formula	space group	system	theory	remark	result	expt.
C5H10N2O5	C2/c	-	r²SCAN+D3(BJ)	-	V/N 8.5 Å³/atom	volume 8.90 Å³/atom (150 K, diffraction)
Co5Fe7NiPd	P4mm	-	PET-OMat-S (machine-learned potential)	-	lowest optical-branch frequency at the BZ center (negative for an imaginary mode) 52.81 cm⁻¹	-
Co5Cu4Ni	P3m1	-	HSEsol	-	near-Fermi-level density of states (DOS, window half-width ≈ 0.2 eV) 0.325 states/eV per atom; spin polarization near EF -31.61 %; largest on-site spin moment 2.152 Bohr magnetons	-
Ni3Au2Ga2	R-3m	-	BEEF-vdW	-	V/N 14.7 Å³/atom	-
beta-tridymite O2Si	P6_3/mmc	+0.75% shear, axes [11-20] and [0001]	DFT-PBEsol	-	strain energy Es 0.114 meV atom⁻¹; τ_shear 0.329 GPa	-
In3Se4	R-3m	at a pressure of 4 GPa	DFT (LDA)	-	near-Fermi-level density of states (DOS, window half-width ≈ 0.2 eV) 0.160 states/eV per atom	-
Cu4NbPt	F-43m	biaxial ε∥ = +2.4%, (001) plane	DFT (r2SCAN)	-	near-Fermi-level density of states (DOS, window half-width ≈ 0.2 eV) 0.574 states/eV per atom; strain energy Es 14.38 meV atom⁻¹; direction-averaged in-plane stress σip (positive for tension) 7.387 GPa	-
NbRh2Al6	Fmmm	-	MACE-MPA-0 (machine-learned potential)	-	Voigt–Reuss–Hill shear modulus 32.26 GPa; Hill Young's modulus EH 90.30 GPa; Voigt-Reuss-Hill Poisson ratio ν_VRH 0.400; speed of sound (longitudinal, polycrystalline) 5.775 km s⁻¹; polycrystalline transverse sound velocity 2.363 km s⁻¹; ΘD (elastic) 325.0 K	-
ErISe	Pmmn	biaxial ε∥ = +0.5%, (001) plane	rVV10	not the ground state	near-Fermi-level density of states (DOS, window half-width ≈ 0.2 eV) 1.674 states/eV per atom; spin polarization near EF -82.41 %; largest on-site spin moment 2.764 Bohr magnetons; strain energy Es 0.491 meV atom⁻¹; direction-averaged in-plane stress σip (positive for tension) 0.292 GPa	-
AlC2TeTi4	P-6m2	lattice fixed to that of Ti4AlC2Se	WC	-	near-Fermi-level density of states (DOS, window half-width ≈ 0.2 eV) 0.301 states/eV per atom	-
Pd2YZn	R-3m	-	DFT-PBEsol	-	V/N 18.0 Å³/atom	-
TiIr5	F-43m	-	PBEsol+DMFT	-	max. long-lived d moment (PM state) 0.062 Bohr magnetons; largest instantaneous d-electron local moment 1.591 Bohr magnetons; quasiparticle mass renormalisation 1.015	-
Ag2PdSn4	C2/m	-	DFT-PBEsol	-	enthalpy of formation -0.19 eV atom⁻¹	-
CuPd2Zr	I4/mmm	-	EAM (force field)	doubtful: it relaxed to a cell whose proportions differ from the given one's by over 8%	V/N 16.1 Å³/atom	-
Co2LaZn2	I4/mmm	lattice fixed to that of LaPt2Zn2	hybrid DFT (HSE06)	-	calculated electronic band gap 0.00 eV	-
AlEu2Pd2	Fdd2	-	DFT-PBEsol	-	density ρ 8.243 g/cm^3; average nearest-neighbour interatomic distance 2.741 angstrom; lattice constant a 9.948 angstrom; b 15.41 angstrom; lattice parameter c 5.715 angstrom; average of the 15 shortest interatomic distances from the Eu site 3.379 angstrom	-